Calculated properties

- (111) Cu2O surface (No. 224), 9.8 Å thin film: LAK electron affinity (EA) 4.10 eV [experiment: Cu2O (cuprite, Pn-3m): electron affinity = 3.1 eV (300 K, approximate value)]
- galena (PbS), (110) surface, 4.2 Å thin film: PBEsol electron affinity (EA) 3.04 eV [experiment: PbS (Fm-3m): electron affinity = 4.6 eV (300 K)]
- ZnAs (Pbca): PBE formation energy -0.13 eV atom⁻¹
- CSi3 (No. 115), neutral C-on-Si antisite (next to 4 Si), 32 atoms/cell: vdW-DF electronic DOS in a window of about ±0.4 eV centered on the Fermi energy 0.091 states/eV per atom
- (001) Nb surface, 4.9 Å thin film: WC (remark: doubtful: it includes the strain energy of another functional's geometry) surface energy σ 2.47 J/m² [experiment: Nb (Im-3m): mean surface energy = 2.1 J/m² (high temperature, printed temperature unit doubtful)]
- Si3H (No. 164), atomically thin sheet, 2-layer stack: HSEsol ionisation energy 5.03 eV
- ZrTa2C3 (No. 164), neutral Ta vacancy, 24 atoms/cell: r²SCAN electronic DOS in a window of about ±0.4 eV centered on the Fermi energy 0.229 states/eV per atom
- Bi3SbS3Te3, neutral S vacancy (next to 5 Bi and 1 Sb) in a sheet, 20 atoms/cell: PBE calculated widest band gap in the vicinity of the Fermi level 0.550 eV, calculated highest occupied to lowest unoccupied eigenvalue gap 0.319 eV
- Cs2HF (R-3m): SevenNet-0+D3(BJ) (machine-learned potential) G_Hill 8.99 GPa, modulus of elasticity (Hill average) 21.66 GPa, second-order elastic constant C11 26.02 GPa, second-order elastic constant C12 7.86 GPa, second-order elastic constant C13 5.89 GPa, second-order elastic constant C33 20.04 GPa
- NbMo3Se8 (No. 44), W substituting for Mo (site 2 of 2), 1/6 substitution: PBE+D3(BJ) a 3.314 Å, lattice constant b 25.15 Å, unit-cell parameter c 5.742 Å, mean distance between the dopant and its 6 nearest neighbours 2.536 Å, relative change in volume per atom 0.189 %
- InAlGa2O6 (No. 146): MACE-MPA-0+D3(BJ) (machine-learned potential) second-order elastic constant C44 78.47 GPa, highest Γ-point phonon frequency of the simulation cell 662.9 cm^-1, energy relative to the composition-weighted average of InAl3O6 and InGa3O6 in their R3 forms 0.325 meV per atom, Poisson's ratio (Voigt–Reuss–Hill average) 0.307, speed of sound (longitudinal, polycrystalline) 7.149 km/s, polycrystalline transverse sound velocity 3.775 km/s
- (110) SnSiO4 surface (No. 20), 5.1 Å thin film: HSE06@PBE calculated minimum direct band gap 4.656 eV
- Y2TaNbO8 (C2), neutral Nb vacancy, 48-atom cell, from the pure elements: MACE-MPA-0 (machine-learned potential) E_f 15.66 eV
- (11-20) HfZrN2 surface (No. 187), 4.7 Å thin film: PBEsol work function 3.72 eV
- TiCo6Si6 (No. 191): PET-OMat-S (machine-learned potential) G_Hill 129.8 GPa, modulus of elasticity (Hill average) 321.3 GPa, second-order elastic constant C11 354.0 GPa, second-order elastic constant C12 98.33 GPa, second-order elastic constant C13 117.5 GPa, second-order elastic constant C33 486.3 GPa
- CoNi2RuSi8 (No. 123): PBE average volume per atom 13.7 A^3/atom
- MgO, neutral Mg vacancy, 32 atoms/cell: PBEsol net magnetic moment of the simulation cell (spin only) 1.969 Bohr magnetons, maximum local spin moment 0.192 Bohr magnetons
- (11-20) Al2AsSb surface (No. 156), 6.3 Å thin film: HSE06@PBE electron affinity (EA) 4.30 eV
- Hf3N2 (No. 12): r²SCAN average volume per atom 13.8 A^3/atom
- hexagonal-diamond Ge (P63/mmc), (11-20) surface, 4.1 Å film, hydrogen-capped: HSE06 electron affinity (EA) 2.42 eV
- L12 PtAu3: PET-MAD-S 1.6 (machine-learned potential) average volume per atom 17.1 A^3/atom
- MoTe2, sheet: LDA ionisation energy 5.16 eV
- cubic Laves phase CeAl2: PBEsol maximum local spin moment 0.593 Bohr magnetons [experiment: ordered moment = 0.53 μB (for Ce)]
- 6H-CdI2 (No. 156), atomically thin sheet, 4-layer stack: PET-OMAD-S+D3(BJ) (machine-learned potential) cleavage energy 0.37 J/m²
- SiGe (No. 8), neutral Si vacancy (site 1 of 6), Si-rich case, periodic cell with 36 atoms: PET-OMat-S (machine-learned potential) E_f 2.70 eV
- ZrTiN2 (No. 166): PET-OMat-S (machine-learned potential) formation energy -1.75 eV atom⁻¹
- TlGaPAs (No. 156): PBE calculated VBM–CBM gap 0.00 eV
- Mn2CoNi (P4/mmm), (110) surface, 6.1 Å film: PBEsol magnetic moment per atom 2.09 μB/atom
- β-InSe, atomically thin sheet, 2-layer stack: LDA electron affinity (EA) 4.75 eV [experiment: InSe (layered, R3m): electron affinity = 4.45 eV (few layers)]
- Sn3SiO8 (No. 3): SevenNet-0+D3(BJ) (machine-learned potential) G_Hill 86.35 GPa, modulus of elasticity (Hill average) 226.8 GPa, highest Γ-point phonon frequency of the simulation cell 755.1 cm^-1, energy relative to the composition-weighted average of SnO2 and SiO2 in their Pbcn forms 62.55 meV per atom, Poisson's ratio (Voigt–Reuss–Hill average) 0.313, speed of sound (longitudinal, polycrystalline) 7.018 km/s
- TiIrO4 (Cmmm), (100) surface, 6.4 Å film: r2SCAN+D3(BJ)-ATM electronic DOS in a window of about ±0.2 eV centered on the Fermi energy 0.480 states/eV per atom
- ReSTe (No. 186): PBE+D3(BJ) average volume per atom 19.8 A^3/atom [experiment: ReSTe (F-43m): volume = 21.19 Å³/atom (diffraction)]